We ran DFT (r2SCAN) on Zn₄Pd₃Mg₂ [C2/m, #12] and found that its cell parameter a is 9.046 Å, its lattice constant b is 3.915 Å, its lattice parameter c is 8.207 Å, its D_calc is 7.847 g cm⁻³, its ⟨dNN⟩ is 2.626 Å and its angle between the a and c axes of the conventional cell is 113.6 degrees.

When the neutral cerium vacancy in OsCeSi₃ [I4mm, #107] (25-atom cell, from the pure elements) is calculated with hybrid DFT (HSE06) (remark: doubtful: it includes the strain energy of another functional's geometry), the defect formation energy is 5.47 eV.

We ran BLYP on neutral oxygen at an interstitial site in Ag₄SrGe₂ [P2/m, #10] (28-atom cell) and found that its N(E) within ~0.4 eV of EF is 0.333 states/eV per atom.

When Pt substituting for Ag in MgIrAgIn [F-43m] (1 in 8) is calculated with DFT (r2SCAN) (remark: doubtful), the substitutional energy is -1.17 eV.

When the neutral yttrium vacancy in TlYSeTe [R3m, #160] (28-atom cell) is calculated with hybrid DFT (HSE06), the calculated maximum gap around the Fermi energy is 1.600 eV and the calculated gap between the highest occupied and lowest unoccupied levels is 0.000 eV.

We ran rVV10 on an oxygen dopant on a selenium site (site 4 of 5) in Pt₅SSe₅Te₄ [P3m1, #156] (1 in 15) and found that its N(E) within ~0.4 eV of EF is 0.356 states/eV per atom.

We ran MACE-MPA-0 (machine-learned potential) on a (100)-oriented surface of AlCuCa [I4/mmm, #139] (4.3 Å film) and found that its E_surf is 0.81 J/m^2.

We ran DFT (PBEsol) on the (110) surface of Ta3V [Fm-3m] (4.5 Å film) and found that its N(E) within ~0.2 eV of EF is 1.544 states/eV per atom.

We ran MS2 on Pd₅TiSi [P4/mmm, #123] and found that its N(E) within ~0.4 eV of EF is 0.509 states/eV per atom.

We ran DFT (PBEsol) on TaRuNiPt [Pmmm] and found that its N(E) within ~0.4 eV of EF is 0.676 states/eV per atom.

We ran hybrid DFT (HSE06) on the neutral calcium vacancy (site 2 of 3) in Ag₆Ca₅Sr [P2/m, #10] (24-atom cell) and found that its N(E) within ~0.4 eV of EF is 0.488 states/eV per atom.

We ran r²SCAN+D4 on In₃BAs₂Sb₂ [Cm, #8] (remark: doubtful: it includes the strain energy of another functional's geometry) and found that its E_f is -0.07 eV atom⁻¹.

When a sodium dopant on a niobium site (site 1 of 2) in monoclinic Nb₆C₅ (1 in 18) is calculated with MACE-MPA-0 (machine-learned potential), the substitutional energy is 3.75 eV.

We ran hybrid DFT (HSE06) on the (11-20) surface of BaIrPtO6 [P312] (10.6 Å film) and found that its net spin moment is 0.11 Bohr magnetons per atom.

When BaSi₂ [P6/mmm, #191] is calculated with DFT (r2SCAN), the volume is 25.0 Å³/atom. In experiments on BaSi2 (P6/mmm), the volume is 26.87 Å³/atom (diffraction).

We ran r²SCAN+SOC on a (110)-oriented surface of Mo₃Nb₂Ti [Amm2, #38] (7.8 Å film) (remark: doubtful: it includes the strain energy of another functional's geometry) and found that its E_surf is 2.84 J/m^2.

When a (101)-oriented surface of CaGe₃ [I4/mmm, #139] (12.6 Å film) is calculated with r²SCAN+rVV10, the N(E) within ~0.2 eV of EF is 0.393 states/eV per atom.

When an iron dopant on a molybdenum site in Co₄Rh₂MoW [Amm2, #38] (1 in 4) is calculated with DFT (PBEsol), the N(E) within ~0.4 eV of EF is 0.902 states/eV per atom, the near-EF spin polarization is 1.27 %, the total magnetization of the cell is 11.66 μB and the largest local spin magnetic moment μ_spin is 2.842 μB.

When a titanium dopant on a tantalum site in Ni₅Ta [Cmmm, #65] (1 in 6) is calculated with DFT (r2SCAN), the N(E) within ~0.4 eV of EF is 0.911 states/eV per atom.

We ran hybrid DFT (HSE06) on a (110) film of Zr4NbPd3 (about 7 Å thick, with Ag for the outermost Pd) and found that its workfunction is 4.12 eV.

We ran DFT (PBEsol) on the neutral nitrogen vacancy (next to 2 Ga and 4 Sc) in GaScN₂ [C2/m, #12] (32-atom cell, from the pure elements) and found that its defect formation energy is 3.21 eV.

When a neutral Ru vacancy in RuFeTe4 [P2/m] (24-atom cell) is calculated with hybrid DFT (HSE06), the calculated maximum gap around the Fermi energy is 0.601 eV and the calculated gap between the highest occupied and lowest unoccupied levels is 0.000 eV.

We ran HSE03 on a two-dimensional crystal of Mo₂Ti₂NbS₁₀ [Cm, #8] (2 layers) and found that its calculated band-gap energy is 0.00 eV.

We ran DFT (r2SCAN) on Ga₃NiFe₈ [P1, #1] (close pair) (remark: doubtful: the cells may differ in a second way, such as a distortion that only some of them made, so their differences needn't come from the stated change) and found that its pair association energy (negative favors association) is -0.175 eV.